First-principles data

## half-Heusler NiScSb in F-43m
PBEsol results
lattice parameter a: 6.036 Å
theoretical density: 6.807 g/cm³
mean nearest-neighbor separation: 2.614 Å
experiment: a = 6.076 Å (half-Heusler, MgAgAs type, 300 K, powder X-ray diffraction)

## Al4Pt2W2Nb in C222
r2SCAN results
lattice parameter a: 4.765 Å
b: 8.489 Å
length of lattice vector c: 6.911 Å
theoretical density: 11.39 g/cm³
mean nearest-neighbor separation: 2.638 Å
shortest Al nearest-neighbour distance: 2.599 Å

## GaGeSb in P-3m1
r2SCAN results
lattice parameter a: 4.237 Å
length of lattice vector c: 10.43 Å
theoretical density: 5.411 g/cm³
mean nearest-neighbor separation: 2.546 Å

## Zn2V2O7 (zinc pyrovanadate) in C2/c
PBE+U results
lattice parameter a: 7.713 Å
b: 8.398 Å
length of lattice vector c: 10.28 Å
lattice parameter β (conventional cell): 111.5 °
experiment: a = 7.428, b = 8.329, c = 10.089 Å (alpha, monoclinic, 300 K, powder XRD, on the paper's own axes)

## Ru2CoAgAl6 in Amm2, at 5 GPa
r2SCAN results
lattice parameter a: 4.351 Å
b: 4.354 Å
length of lattice vector c: 14.10 Å
theoretical density: 6.601 g/cm³
mean nearest-neighbor separation: 2.522 Å
shortest Ag nearest-neighbour distance: 2.556 Å

## Al2Te3 in I41md, +3.6% uniaxial strain along [110]
HSE06 results
lattice parameter a: 7.775 Å
length of lattice vector c: 11.97 Å
theoretical density: 4.016 g/cm³
mean nearest-neighbor separation: 2.604 Å
shortest Al nearest-neighbour distance: 2.580 Å
largest Al–ligand distance in the first coordination shell: 2.687 Å
experiment: unstrained Al2Te3 (phase not stated): density = 4.5 g/cm³ (300 K)

## Sn4HfSe10 in P-3m1, under biaxial strain of -1% in the (0001) plane
r²SCAN+D3(BJ) results
lattice parameter a: 3.770 Å
length of lattice vector c: 31.37 Å
theoretical density: 6.205 g/cm³
mean nearest-neighbor separation: 2.691 Å
shortest Hf nearest-neighbour distance: 2.668 Å
largest Hf–ligand distance in the first coordination shell: 2.668 Å

## KrF3 in P21/c
r²SCAN+D3(BJ) results
lattice parameter a: 6.099 Å
b: 7.139 Å
length of lattice vector c: 5.972 Å
theoretical density: 3.598 g/cm³
mean nearest-neighbor separation: 1.881 Å
lattice parameter β (conventional cell): 91.57 °

## Ni2Ge (dinickel germanide) in P63/mmc
r2SCAN results
lattice parameter a: 3.981 Å
length of lattice vector c: 5.031 Å
theoretical density: 9.138 g/cm³
mean nearest-neighbor separation: 2.371 Å
shortest Ge nearest-neighbour distance: 2.299 Å
largest Ge–ligand distance in the first coordination shell: 2.620 Å
experiment: a = 3.96 Å (NiAs type)

## Fe2Ca3O5Cl2 in I4/mmm
r2SCAN results
lattice parameter a: 3.859 Å
length of lattice vector c: 23.23 Å
theoretical density: 3.676 g/cm³
mean nearest-neighbor separation: 2.226 Å

## Ca4AsS2Cl in I4/mmm
HSE06 results
lattice parameter a: 5.778 Å
length of lattice vector c: 11.75 Å
theoretical density: 2.834 g/cm³
mean nearest-neighbor separation: 2.863 Å

## PbSn3Pd8 in Pm, uniaxial strain ∥ [100]: -3%
r2SCAN results
lattice parameter a: 5.582 Å
b: 4.419 Å
length of lattice vector c: 8.294 Å
theoretical density: 11.48 g/cm³
mean nearest-neighbor separation: 2.709 Å
shortest Pd nearest-neighbour distance: 2.677 Å

## Zr2Si (dizirconium silicide) in I4/mcm
r2SCAN results
lattice parameter a: 6.628 Å
length of lattice vector c: 5.299 Å
theoretical density: 6.007 g/cm³
mean nearest-neighbor separation: 2.768 Å
smallest separation between any zirconium atom and another atom: 2.828 Å
experiment: a = 6.568 Å (CuAl2 type), density = 5.96 g/cm³ (C16 tetragonal)

## CrAu8 in I4/mmm
PBEsol results
lattice parameter a: 8.619 Å
length of lattice vector c: 4.057 Å
theoretical density: 17.93 g/cm³
mean nearest-neighbor separation: 2.834 Å

## Cd8SeS3Te4 in Pm, at a pressure of 4 GPa
HSE06 results
lattice parameter a: 7.469 Å
b: 4.312 Å
length of lattice vector c: 14.37 Å
theoretical density: 5.776 g/cm³
mean nearest-neighbor separation: 2.602 Å
shortest S nearest-neighbour distance: 2.490 Å

## CuNiSbS3 in P212121, -0.5% biaxial strain in the (001) plane
r2SCAN results
lattice parameter a: 4.875 Å
b: 7.399 Å
length of lattice vector c: 12.38 Å
theoretical density: 5.061 g/cm³
mean nearest-neighbor separation: 2.274 Å
shortest Cu nearest-neighbour distance: 2.259 Å
experiment: CuNiSbS3 (P212121): a = 4.9, b = 7.422, c = 12.508 Å (X-ray diffraction, on the paper's own axes); unstrained CuNiSbS3 (lapieite, P212121): density = 4.97 g/cm³

## C10H6As4O4 in Fmmm, under biaxial strain of -2.4% in the (001) plane
r²SCAN+D3(BJ) results
lattice parameter a: 6.330 Å
b: 11.59 Å
length of lattice vector c: 18.41 Å
theoretical density: 2.409 g/cm³
mean nearest-neighbor separation: 1.272 Å
shortest H nearest-neighbour distance: 0.973 Å

## CeNbO4 in C2/c
PBEsol results
lattice parameter a: 7.034 Å
b: 11.19 Å
length of lattice vector c: 5.111 Å
theoretical density: 6.365 g/cm³
mean nearest-neighbor separation: 1.987 Å
lattice parameter β (conventional cell): 129.6 °
experiment: a = 7.261, b = 11.403, c = 5.162 Å (single crystal, 100 K, single-crystal X-ray diffraction, on the paper's own axes)

## CuEuSF in P4/nmm
PBEsol results
lattice parameter a: 3.834 Å
length of lattice vector c: 8.467 Å
theoretical density: 7.112 g/cm³
mean nearest-neighbor separation: 2.415 Å
experiment: a = 3.949, c = 8.642 Å (diffraction)

## Al2Ga3InN6 in R3, under biaxial strain of -1% in the (11-20) plane
r2SCAN results
lattice parameter a: 5.547 Å
length of lattice vector c: 15.44 Å
theoretical density: 5.547 g/cm³
mean nearest-neighbor separation: 1.920 Å
shortest In nearest-neighbour distance: 2.112 Å
largest In–ligand distance in the first coordination shell: 2.129 Å

## Rh4Cr in I4/m, under biaxial strain of -2% in the (001) plane
r2SCAN results
lattice parameter a: 5.875 Å
length of lattice vector c: 3.883 Å
theoretical density: 11.49 g/cm³
mean nearest-neighbor separation: 2.609 Å
shortest Cr nearest-neighbour distance: 2.609 Å
largest Cr–ligand distance in the first coordination shell: 2.694 Å

## C26H10N4 in P-1, at a pressure of 8 GPa
r²SCAN+D3(BJ) results
lattice parameter a: 3.365 Å
b: 8.660 Å
length of lattice vector c: 11.30 Å
theoretical density: 1.912 g/cm³
mean nearest-neighbor separation: 1.185 Å
shortest C nearest-neighbour distance: 1.075 Å

## Ga2CuIr4Mn in P4/mmm
r2SCAN results
lattice parameter a: 4.259 Å
length of lattice vector c: 5.995 Å
theoretical density: 15.68 g/cm³
mean nearest-neighbor separation: 2.599 Å

## SbB2NAs2 in Imm2
r²SCAN+D3(BJ) results
lattice parameter a: 2.843 Å
b: 3.314 Å
length of lattice vector c: 19.21 Å
theoretical density: 5.636 g/cm³
mean nearest-neighbor separation: 1.948 Å
shortest B nearest-neighbour distance: 1.621 Å